{"formula": "Mn3Co3AsSbP", "sg": "P-6", "case": "at 5 GPa", "xc": "GGA-PBE", "change in volume [%]": -3.026}
{"formula": "CsO", "sg": "#71", "xc": "GGA-PBEsol", "lowest optical phonon at the zone centre (negative if imaginary) [cm⁻¹]": 69.68, "mean electronic relative permittivity": 3.289, "long-wavelength refractive index (mean over directions)": 1.814}
{"formula": "IrRuSi4", "sg": "#123", "case": "+2% (110) biaxial strain", "xc": "GGA-PBEsol", "density of states within about 0.2 eV of the Fermi level [states/eV per atom]": 0.561}
{"formula": "VSi5C6", "sg": "#156", "case": "opposite spins on successive (0001) layers", "xc": "GGA-PBEsol", "density of states within about 0.4 eV of the Fermi level [states/eV per atom]": 0.173, "largest spin moment on one atom [μB]": 0.400, "energy relative to the ferromagnetic start [meV per V atom]": -0.02}
{"formula": "MnCr2P3", "sg": "#164", "case": "fixed Cr2MnAs3 cell", "xc": "SCAN", "density of states within about 0.4 eV of the Fermi level [states/eV per atom]": 0.442, "spin polarisation near the Fermi level [%]": 28.49, "largest spin moment on one atom [μB]": 3.432}
{"formula": "WNbSe4", "case": "2D sheet, in-plane strain: +0.5%, biaxial", "xc": "GGA-PBE", "density of states within about 0.2 eV of the Fermi level [states/eV per atom]": 0.553, "energy relative to the unstrained cell [meV/atom]": 0.486, "mean in-plane stress, positive in tension [N/m]": 0.606}
{"formula": "beta-Zr", "experiment": "volume 23.72 Å³/atom (diffraction)", "xc": "EAM (force field)", "volume [Å³/atom]": 22.6}
{"formula": "Pt3Al", "sg": "Pm-3m", "xc": "DFT-LDA", "density of states within about 0.2 eV of the Fermi level [states/eV per atom]": 0.656, "mean Fermi velocity [10⁵ m/s]": 3.866}
{"formula": "ordered ZnS0.5Se0.5", "sg": "#160", "xc": "HSE06@PBE", "calculated smallest direct gap [eV]": 2.348}
{"formula": "HfWO4", "sg": "P21", "case": "-1.5% biaxial strain in the (001) plane", "xc": "GGA-PBE", "longest distance from Hf to its first shell of neighbours [Å]": 2.285, "strain normal to the (001) plane [%]": 2.070}
{"formula": "GaInY2O6", "sg": "#187", "case": "+2% uniaxial deformation along [11-20]", "xc": "r2SCAN meta-GGA", "calculated band gap [eV]": 2.88}
{"formula": "Ni3PtFe4", "sg": "#12", "xc": "SevenNet-0 (machine-learned potential)", "bulk modulus [GPa]": 145}
{"formula": "Cs2PtH6", "sg": "Fm-3m", "xc": "GGA-PBEsol", "volume [Å³/atom]": 19.2}
{"formula": "TaPb2LaO6", "sg": "#148", "case": "R-3 configuration, 64% heteroatomic pairs", "xc": "GGA-PBE", "energy relative to the R-3 order with 73% unlike pairs [meV/atom]": 29.14}
{"formula": "WSeTe", "sg": "#156", "case": "-3.6% (0001) biaxial strain", "xc": "HSE06@PBE", "calculated smallest direct gap [eV]": 1.159}
{"formula": "HoNi4Ge12", "sg": "Im-3", "xc": "GGA-PBE", "volume [Å³/atom]": 17.3}
{"formula": "ScSb3Se2Te4", "case": "2D sheet, uniaxial strain of +1.2% in the sheet plane, transverse to the shortest primitive vector", "xc": "GGA-PBE", "remark": "doubtful", "ionization energy [eV]": 4.87}
{"formula": "HfLi2O3", "sg": "#12", "xc": "HSE06 hybrid DFT", "calculated band gap [eV]": 6.28}
{"formula": "Ta2O5", "sg": "#139", "xc": "r2SCAN meta-GGA", "energy relative to the Pmm2 structure [meV/atom]": 135.1}
{"formula": "SnZrSr2O6", "sg": "#83", "xc": "GGA-PBE", "density [g/cm³]": 5.698, "mean distance to the nearest neighbour [Å]": 2.199, "lattice constant a [Å]": 5.780, "lattice constant c [Å]": 4.198, "mean distance from the Zr site to its 6 nearest neighbours [Å]": 2.095}
{"formula": "Mo3NbS8", "sg": "#44", "case": "+2.4% biaxial strain parallel to (010), zero out-of-plane strain", "xc": "GFN1-xTB (tight binding)", "density of states within about 0.4 eV of the Fermi level [states/eV per atom]": 0.329, "energy relative to the unstrained cell [meV/atom]": 11.04, "mean in-plane stress, positive in tension [GPa]": 3.897}
{"formula": "VTaN2", "sg": "#164", "xc": "GGA-PBEsol", "calculated band gap [eV]": 0.00}
{"formula": "PbZrSr2O6", "sg": "#83", "xc": "vdW-DF-C09", "mean electron mass [m_e]": 0.32}
{"formula": "rock-salt ZrC", "sg": "Fm-3m", "experiment": "volume 12.98 Å³/atom (298 K, diffraction)", "xc": "GGA-PBE", "volume [Å³/atom]": 13.1}
{"formula": "Ge2BiSbTe5", "sg": "#8", "case": "+2% (010) biaxial strain", "xc": "r2SCAN meta-GGA", "calculated band gap [eV]": 0.20}
{"formula": "TiMo2SnSe8", "sg": "C2/m", "case": "-2% uniaxial strain along [001]", "xc": "GGA-PBEsol", "volume [Å³/atom]": 22.0}
{"formula": "WSSe", "sg": "P-3m1", "case": "+1.2% uniaxial strain along [1-100]", "xc": "PBE+D3(BJ)", "mean transverse strain [%]": -0.197}
{"formula": "CsH2AsO4", "sg": "#4", "xc": "GGA-PBE", "calculated band gap [eV]": 3.80}
{"formula": "SnTiSr2O6", "sg": "#25", "case": "at p = 2.5 GPa", "xc": "rigid-ion Morse (force field)", "remark": "doubtful", "volume [Å³/atom]": 12.6}
{"formula": "V2CoS2Se2", "sg": "#8", "case": "+0.5% (001) biaxial strain", "xc": "PET-OMat-S (machine-learned potential)", "energy relative to the unstrained cell [meV/atom]": 0.410, "mean in-plane stress, positive in tension [GPa]": 0.810}
{"formula": "Pb2TiS6", "sg": "#164", "case": "+1.5% biaxial strain parallel to (0001), zero out-of-plane strain", "xc": "PBE+D3(BJ)", "energy relative to the unstrained cell [meV/atom]": 4.059, "mean in-plane stress, positive in tension [GPa]": 2.006}
{"formula": "NiMnTe2", "sg": "#166", "xc": "GGA-PBEsol", "lattice constant a [Å]": 3.795, "lattice constant c [Å]": 18.92, "density [g/cm³]": 7.788, "mean distance to the nearest neighbour [Å]": 2.667}